Simulation summary

* Fe2CoPd (space group P2/m): PET-OMat-S (machine-learned potential) bulk modulus 162 GPa
* HZO (HfZrO4) (space group P-3m1), +2.25% shear, axes [1-100] and [11-20]: HSE06@PBE theoretical band gap 6.02 eV
* MoSbI (space group P-6m2), on the lattice of MoAsI: DFT (LDA) density of states within about 0.2 eV of the Fermi level 0.864 states/eV per atom
* Sc2InN3 (space group P-3m1), uniaxially strained by +2% along [0001], zero transverse strain: DFT-r2SCAN hole mass (harmonic mean over directions) 0.424 m_e, energy relative to the unstrained cell 5.828 meV/atom, uniaxial stress, positive in tension 7.849 GPa
* ZrVSe3Te, sheet: DFT-PBE magnetic moment 0.21 μB per atom
* double perovskite Ba2LaIrO6 (space group R-3): DFT-PBEsol density of states within about 0.2 eV of the Fermi level 0.366 states/eV per atom, spin polarisation near the Fermi level -91.71 %, largest spin moment on one atom 0.856 μB
* WZ indium arsenide: AM05 theoretical band gap 0.00 eV; vs measured: InAs (wurtzite, P63mc): band gap = 0.44 eV (nanostructure, 300 K, polarized photocurrent spectroscopy)
* TiCu (space group P4/mmm): SevenNet-0 (machine-learned potential) energy relative to the C2/m structure -13.61 meV/atom
* boron nitride (BN) (space group F-43m): DFT-PBEsol volume 5.9 Å³ per atom; vs measured: volume = 5.91 Å³/atom (diffraction)
* Pt5Al3 (space group Pbam), +2.4% biaxial strain in the (001) plane, other dimensions held: DFT-PBEsol theoretical band gap 0.00 eV
* Ni3Ga2Sn2 (space group Cm), uniaxial strain ε = +2% along [100]: PW91 density of states within about 0.2 eV of the Fermi level 0.477 states/eV per atom
* rutile SnO2 (space group P42/mnm), +3% uniaxial strain along [001]: DFT-PBE lowest optical phonon at the zone centre (negative if imaginary) 113.0 cm⁻¹
* platinum disulfide (PtS2) (space group P-3m1), (0001) in-plane biaxial strain of +1.6%: r2SCAN+D3(BJ)-ATM (remark: doubtful: it relaxed to a cell whose proportions differ from the given one's by over 8%) theoretical band gap 0.67 eV; vs measured: unstrained PtS2 (P-3m1): band gap = 0.95 eV (layer-type structure)
* Sr2HfSnO6 (space group I4/m): DFT-PBE lattice constant a 5.769 Å, lattice constant c 8.304 Å, density 6.831 g/cm³, mean distance to the nearest neighbour 2.188 Å, shortest distance from Sr to its first shell of neighbours 2.636 Å, longest distance from Sr to its first shell of neighbours 2.885 Å
* Ga3As2N, free-standing 2D crystal, at the lattice parameters of Ga3P2N: DFT (LDA) ionization energy 4.75 eV
* cubic gallium arsenide, (110) in-plane biaxial strain of +1.5%: r2SCAN+D3(BJ) lowest optical phonon at the zone centre (negative if imaginary) 263.6 cm⁻¹